First-principles data

Q: What does LDA+SOC give for B19 TiAu martensite (at 10 gigapascals)?
A: The mean density of states in a window of roughly ±0.2 eV centred on E_F is 1.058 states/eV per atom, the maximum site-projected spin moment is 0.307 μB and the maximum absolute site-resolved orbital moment m_orb is 0.005 μB.
When TiAu (orthorhombic Pmma) at ambient pressure is measured, the ordered moment is 0.15 μB (for Ti, neutron diffraction).